DFT results

PBEsol run on NbW₃S₈, ultrathin sheet, uniaxial Δa/a_0 = -1.2%, with a the shortest lattice vector finished: a-axis lattice constant = 3.156 Å, unit-cell edge length b = 11.11 Å, average distance from each atom to its closest neighbor = 2.401 Å, separation of the outermost nuclei along the surface normal = 3.143 Å, minimum first-shell distance around Nb = 2.425 Å, d_max from Nb to its first coordination shell = 2.470 Å
PET-OMAD-S (machine-learned potential) run on Sc₂CuZnSi₄ in #115 finished: atomic volume = 15.2 Å³ per atom
PBEsol run on Na5Cl4Br in I4/mmm finished: density = 2.447 g/cc, average distance from each atom to its closest neighbor = 2.791 Å, a-axis lattice constant = 4.016 Å, c-axis length = 28.33 Å, ⟨d_NN⟩ (Na site, 6-fold coordination) = 2.838 Å
PET-OMat-S (machine-learned potential) run on V5B2Si in I4/mcm finished: atomic volume = 11.2 Å³ per atom [observed: volume = 11.38 Å³/atom (diffraction)]
PBEsol run on Hf₂Zr₃O₁₀ in #166, (0001) in-plane biaxial strain of +3%, no out-of-plane cell relaxation finished: m_h* (harmonic average over directions) = 0.714 m₀, strain energy E_s = 30.65 meV/atom, average in-plane stress (tensile positive) = 14.68 GPa
PBEsol run on Pb₂In in #139 finished: density of states N(E) averaged over approximately E_F ± 0.2 eV = 0.537 states/eV per atom, mean magnitude of the group velocity on the Fermi surface = 11.93 10⁵ m/s
PET-MAD-S 1.6 (machine-learned potential) run on Mg₅Se₄Te in #119 finished: atomic volume = 27.7 Å³ per atom
PBE run on HgGa in #39 finished: atomic volume = 24.5 Å³ per atom
r2SCAN+D3(BJ) run on Cd₂Zn₂S₃Se in #160, uniaxial strain ∥ [0001]: +3% finished: theoretical lowest direct band-gap energy E_dir = 0.759 eV
Tersoff (force field) run on Si5Ge3 in P-43m, at 1.5 GPa finished: lowest optical-branch frequency at the BZ center (negative for an imaginary mode) = 178.8 1/cm
PBE run on Sr₃TiRuO₇ in #107, in the Sr₃HfRuO₇ lattice (remark: doubtful) finished: density of states N(E) averaged over approximately E_F ± 0.4 eV = 0.241 states/eV per atom
PBE run on RbLuSe2 in R-3m, +6.75% shear strain between [11-20] and [1-100] finished: strain energy E_s = 11.44 meV/atom, shear stress = 1.809 GPa